DFT results

PBE+D3(BJ) gives tetragonal GaAlNa [P4/nmm, no. 129] a formation enthalpy of -0.08 eV atom⁻¹.

GGA-PBEsol gives hexagonal Co<sub>12</sub>Hf<sub>2</sub>P<sub>7</sub> [P-6, no. 174] (antiferromagnetic order between adjacent (0001) planes) a mean atomic volume of 11.1 A^3/atom.

HSE gives tetragonal Pb<sub>2</sub>OTe [P-4m2, no. 115] a theoretical bandgap of 0.00 eV.

GGA-PBEsol gives rhombohedral Fe<sub>2</sub>BiLaO<sub>6</sub> [R32, no. 155] a lattice parameter a of 5.461 Å, a unit cell dimension c of 13.01 Å, a ρ of 8.240 g cm⁻³ and an average distance from each atom to its closest neighbor of 2.031 Å.

revPBE gives CrTiCN [Cm] (+3.6% uniaxial strain along [010], other dimensions held) a net spin moment of 0.00 μB per atom.

GGA-PBEsol gives rhombohedral PdCo<sub>3</sub> [R-3m, no. 166] (-3% biaxial strain parallel to (0001), zero out-of-plane strain) a theoretical bandgap of 0.00 eV.

GGA-PBE gives rhombohedral Pt<sub>7</sub>Cr<sub>6</sub>Y<sub>4</sub> [R-3m, no. 166] a lattice parameter a of 12.02 Å and a unit cell dimension c of 7.399 Å.

LDA gives CdZn4S5 [R3m] (-1% uniaxial strain along [0001]) a hole effective mass (harmonic mean over directions) of 0.522 m_e.

PBE0 predicts that hexagonal MoSSe [P-6m2, no. 187] (+2% biaxial strain parallel to (0001), zero out-of-plane strain) has a theoretical bandgap of 1.37 eV. In experiments on MoSSe (P3m1), the optical gap is 1.78 eV (film, 1 layer, 0 K, photoluminescence of the neutral exciton).

GGA-PBE predicts that monoclinic NbYCa<sub>2</sub>O<sub>6</sub> [Cc, no. 9] (remark: doubtful) has a conduction-band effective mass of 3.35 m_e.

GFN1-xTB (tight binding) predicts that InGaP2 [P3m1] (-3% biaxial strain in the (0001) plane) (remark: without LO-TO splitting) has a maximum zone-center phonon frequency (no LO-TO splitting) of 386 cm^-1. When unstrained InGaP2 (alloy, F-43m) is measured, the highest zone-centre phonon is 372 cm⁻¹ (infrared transmission).

GFN1-xTB (tight binding) gives SnSi2Ge3 [Cm] a mean atomic volume of 24.6 A^3/atom.

vdW-DF-cx gives monoclinic ordered CdS<sub>0.5</sub>Se<sub>0.25</sub>Te<sub>0.25</sub> [Cm, no. 8] (-1% biaxial strain parallel to (001)) a theoretical bandgap of 0.30 eV.

r²SCAN gives FePtNi6 [P4/mmm] an average DOS within approximately ±0.2 eV of the Fermi level of 1.105 states/eV per atom, a spin polarization near E<sub>F</sub> of -70.53 % and a largest atomic spin magnetic moment of 3.317 Bohr magnetons.

MACE-MPA-0 (machine-learned potential) predicts that ceria (CeO<sub>2</sub>) [Fm-3m, no. 225] has a lowest zone-center optical phonon frequency (negative if imaginary) of 242.1 cm^-1.

r²SCAN predicts that rhombohedral Mg<sub>3</sub>S<sub>2</sub>Se [R3, no. 146] has a conduction-band effective mass of 0.26 m_e.